Ta (No. 229), (1 1 0)-oriented surface, 4.7 Å slab
functional: GGA-PBE
electron work function: 4.6 eV
measured: work function 4.8 eV (single crystal, (110) face, linear temperature fit extrapolated to 0 K, thermionic emission)

NiCuAl2 (No. 123), (1 1 0)-oriented surface, 10.2 Å slab
functional: WC
density of states within about 0.2 eV of the Fermi energy: 0.352 states/eV per atom

Ga3Al2P5 (Cm), neutral Ga-on-Al antisite (site 2 of 2), 30-atom cell, from the pure elements
functional: GGA-PBEsol
remark: doubtful: it includes the strain energy of another functional's geometry
formation energy E_f: 0.3 eV

Ga2AlN3 (No. 156), oxygen substituting for nitrogen (next to 4 Ga), biaxial ε∥ = +4.5% in (0001) ({111} in cubic indices), 1/12 substitution
functional: GGA-PBEsol
ΔE_sub: -1.0 eV

C11b MoSi2, (0 0 1)-oriented surface, 3.9 Å slab
functional: GGA-PBEsol
average nearest-neighbor distance: 2.479 Å
vertical distance between the film's topmost and bottommost nuclei: 2.436 Å
minimum atomic pair distance r_min: 2.436 Å

Ni2InBi (No. 31), (1 0 0)-oriented surface, 8.1 Å slab
functional: GGA-PBEsol
average nearest-neighbor distance: 2.555 Å
vertical distance between the film's topmost and bottommost nuclei: 6.360 Å
minimum atomic pair distance r_min: 2.509 Å

wurtzite BP (P63mc), (10-10) surface, 5.5 Å film
functional: TPSS
EA: 4.4 eV

LiH2N (Fddd)
functional: revPBE+D3(BJ)
volume: 7 A^3/atom
measured: LiH2N (I-4): volume 8.15 Å³/atom (diffraction)